First-principles data

## Ga5Al2Sb7 (I-4m2)
PET-OMat-S (machine-learned potential) results
formation energy: -0.14 eV/atom

## Sc₄ZrFe₅ (P4/mmm, no. 123)
DFT (r2SCAN) results
remark: doubtful: the cell's symmetry or starting geometry may have kept it from a lower structure
volume: 17.0 Å³/atom

## PbTaNbO₆ (P1̄, no. 2), P1̄ atomic arrangement with 33% mixed pairs
SevenNet-l3i5 (machine-learned potential) results
formation energy: -2.40 eV/atom

## AuCu₃ (I4/mmm, no. 139), +1.5% strain applied along the [001] axis
EAM (force field) results
energy relative to the unstrained cell: 0.760 meV/atom
uniaxial stress, positive in tension: 1.274 GPa

## LaMoO₄ (I4₁/amd, no. 141), lattice fixed to that of GdMoO₄
DFT-PBEsol results
density of states within about 0.4 eV of the Fermi level: 0.492 states/eV per atom
spin polarisation near the Fermi level: 51.58 %
largest spin moment on one atom: 0.343 μB

## CrAl₂Mo₂C₅ (R3m, no. 160)
SCAN+rVV10 results
magnetic moment: 0.13 μB/atom

## Ag3LaAs2 (P-3m1)
DFT (LDA) results
formation energy: -0.49 eV/atom

## CeAs₅ (P2₁/m, no. 11), external pressure of 4.5 GPa
DFT-PBEsol results
density of states within about 0.4 eV of the Fermi level: 1.544 states/eV per atom
largest spin moment on one atom: 0.160 μB

## Ta₂MnPt₉ (P4/mmm, no. 123)
AM05 results
computed band gap: 0.00 eV

## Ba₃Ga₄Si₂ (C2/m, no. 12)
SevenNet-l3i5 (machine-learned potential) results
remark: without LO-TO splitting
highest zone-center phonon: 252 cm-1

## MgAg₂SnSe₄ (I4̄2m, no. 121)
DFT-PBEsol results
volume: 26.7 Å³/atom

## ordered K₀.₅Na₀.₅NbS₃ (Cm, no. 8)
DFT-PBEsol results
density: 3.300 g/cm³
mean distance to the nearest neighbour: 2.467 Å
lattice constant a: 8.772 Å
lattice constant b: 8.781 Å
lattice constant c: 5.752 Å
β of the conventional cell: 90.36 °

## niobium disulfide (R3m, no. 160)
rev-vdW-DF2 results
volume: 18.9 Å³/atom

## Sc₃SbIn₂F₁₄ (Imm2, no. 44)
PET-MAD-S 1.6 (machine-learned potential) results
formation energy: -3.40 eV/atom

## titanite-type CaSi2O5 (C2/c)
rigid-ion Morse (force field) results
volume: 10.5 Å³/atom
experiment: volume = 10.00 Å³/atom (diffraction)

## ordered Si₀.₅Ge₀.₁₂₅Sn₀.₃₇₅ (P3m1, no. 156), under biaxial strain of +0.8% in the (0001) plane
WC results
density of states within about 0.2 eV of the Fermi level: 0.031 states/eV per atom